DFT results

Task: estimate the r²SCAN result for SrAl2S4 in I422.
Answer: volume 23.6 Å³ per atom

Task: estimate the HSE12s+SOC result for the Y-Ta-Al compound YTaAl in P4/nmm.
Answer: volume 22.7 Å³ per atom

Task: estimate the MS1 result for the strontium scandium oxide SrSc2O4 in Ama2.
Answer: volume 17.7 Å³ per atom

Task: estimate the SevenNet-0 (machine-learned potential) result for CuBa2O2Cl in R-3m.
Answer: volume 25.6 Å³ per atom
When CuBa2O2Cl (R-3m) is measured, the volume is 24.99 Å³/atom (diffraction).

Task: estimate the LDA result for Pt2SnS2Se4 in C2/m (remark: doubtful: it relaxed to a cell whose proportions differ from the given one's by over 8%).
Answer: volume 20.1 Å³ per atom

Q: What does r²SCAN give for ordered Ge0.125Si0.875 in Cm?
A: The volume is 20.4 Å³ per atom.

Task: estimate the PBEsol result for the Ta-Ti-W compound TaTi2W3 in Amm2.
Answer: volume 16.0 Å³ per atom

Q: What does MACE-MPA-0 (machine-learned potential) give for Na2H2ClF3 in Pm (+4.5% biaxial strain in the (001) plane)?
A: The volume is 16.4 Å³ per atom.

Q: What does PET-OMAD-S (machine-learned potential) give for the magnesium zirconium nitride MgZr3N in Pm-3m?
A: The volume is 17.9 Å³ per atom.

Task: estimate the PET-OMAD-S (machine-learned potential) result for CuIn3As2Se2 in P-4m2.
Answer: volume 26.1 Å³ per atom

Q: What does LDA give for In3N2As in P63mc?
A: The volume is 18.6 Å³ per atom.

Q: What does PBEsol give for the Ag-Cu-Sn compound Ag2CuSn in Pmmm?
A: The volume is 16.8 Å³ per atom.

Q: What does r²SCAN give for Zn5MgS3Se3 in P3m1 (+1.2% biaxial strain in the (0001) plane)?
A: The volume is 22.0 Å³ per atom.

Q: What does SevenNet-0 (machine-learned potential) give for Ba2AlTaO6 in Fm-3m?
A: The volume is 13.1 Å³ per atom.

Q: What does mBEEF give for NiAs-type NbS in P63/mmc (-2% uniaxial strain along [1-100])?
A: The volume is 15.2 Å³ per atom.
In experiments on unstrained NbS (P63/mmc), the volume is 15.42 Å³/atom (diffraction).

Task: estimate the HSE06 result for Tl2Li2STe3 in C2.
Answer: volume 31.1 Å³ per atom